* orthorhombic PtNiSi2 [Pmc2_1, orthorhombic], (010) surface, 11.7 Å slab: DFT (PBEsol) electron work function 4.79 eV
* PdAuSn8, (010)-oriented film, around 12 Å in thickness, indices relative to the ordered structure's axes, outermost Sn exchanged for Bi: DFT (PBE) electron work function 3.90 eV
* orthorhombic HfZrSi2 [Pmc2_1, orthorhombic], (010) surface, 5.3 Å slab: DFT (PBE) electron work function 3.98 eV
* L10 CoPt [P4/mmm], (110) surface, 11.3 Å film: DFT (PBEsol) electron work function 5.25 eV
* tetragonal Tl2NiSnTe4 [I-42m, tetragonal], (100) surface, 4.2 Å slab: DFT (PBEsol) electron work function 4.62 eV
* tetragonal TaVC2 [P4/mmm, tetragonal], (110) surface, 6.5 Å slab: PW91 electron work function 3.79 eV
* monoclinic Bi2Pd, (010) surface, 8.5 Å slab: DFT (PBEsol) electron work function 4.26 eV
* hexagonal niobium diselenide (NbSe2) [P6_3/mmc, hexagonal], 2D sheet, 1 ML: vdW-DF-C09 electron work function 5.71 eV [observed: NbSe2 (P63/mmc): work function = 5.9 eV]
* rock salt zinc oxide, (110) surface, 7.7 Å slab: DFT (PBE) electron work function 5.00 eV [observed: ZnO (P63mc): work function = 4.6 eV]
* orthorhombic CoNiB [Ima2, orthorhombic], (010) surface, 4.9 Å slab: DFT (PBEsol) electron work function 4.42 eV
* monoclinic CoPdSi2 [P2_1, monoclinic], (001) surface, 4.6 Å slab: DFT (PBEsol) electron work function 4.79 eV
* TiS [P63/mmc], (10-10) surface, 5.6 Å film: DFT (PBE) electron work function 3.91 eV
* CoFe, (010)-oriented film, roughly 12 Å in thickness, corresponding to a {110} face of the cubic parent: WC electron work function 5.03 eV
* indium monoselenide (InSe), lead substitutional on indium (PbIn) in a sheet, 1/18 substitution: DFT (PBE) electron work function 4.87 eV
* tetragonal niobium arsenide (NbAs) [I4_1md, tetragonal], (110) surface, 4.9 Å slab: DFT (PBE) electron work function 4.61 eV
* TiO2, (110) film, about 8 Å thick, with S for the outermost O: RPBE electron work function 4.76 eV